Simulation summary

DFT-PBEsol gives In₂Ga₂P₃As (space group No. 6) an a-axis lattice constant of 6.636 angstrom, a b lattice parameter of 4.006 angstrom, a cell parameter along the c axis of 6.994 angstrom and a cell angle beta (conventional cell) of 90.14 deg.
DFT-PBE gives a P_Se center in mercury selenide (space group No. 154) (1 out of 12) an a-axis lattice constant of 4.499 angstrom, an average nearest-neighbor distance at the 2-coordinate dopant site of 2.443 angstrom and a per-atom volume change ΔV/V0 of -5.304 %.
DFT-PBEsol gives La₂AuCuAl₆ (space group No. 99) an a-axis lattice constant of 4.307 angstrom, a cell parameter along the c axis of 10.69 angstrom, a density ρ of 5.863 g/cm^3, a mean distance to the closest neighbouring atom of 2.618 angstrom and an average distance from Cu to its 5 nearest neighbors of 2.447 angstrom.
DFT-PBEsol gives ScFe2 (space group Fd-3m) an a-axis lattice constant of 6.860 angstrom. When ScFe2 (Fd-3m) is measured, a = 7.039 Å (diffraction).
DFT-PBE predicts that a Cd_Ga center in Sc₂InGaO₆ (space group No. 146) (1 out of 4) has an a-axis lattice constant of 5.373 angstrom, a cell parameter along the c axis of 14.51 angstrom, an average nearest-neighbor distance at the 6-coordinate dopant site of 2.270 angstrom and a per-atom volume change ΔV/V0 of 2.520 %.
DFT-PBE gives zincblende Si₀.₅Sn₀.₅ an a-axis lattice constant of 6.071 angstrom, a density ρ of 4.358 g/cm^3, a mean distance to the closest neighbouring atom of 2.629 angstrom and an average distance from Sn to its 4 nearest neighbors of 2.629 angstrom.
DFT-PBEsol predicts that a Fe_Co center in TaCo₂ (space group No. 227) (1 out of 16) has an a-axis lattice constant of 6.643 angstrom, an average nearest-neighbor distance at the 6-coordinate dopant site of 2.336 angstrom and a per-atom volume change ΔV/V0 of 0.164 %.
DFT-PBEsol gives a N_O center in cuprous oxide (space group No. 224) (25% N substitution) an a-axis lattice constant of 4.219 angstrom, an average nearest-neighbor distance at the 4-coordinate dopant site of 1.800 angstrom and a per-atom volume change ΔV/V0 of -0.947 %.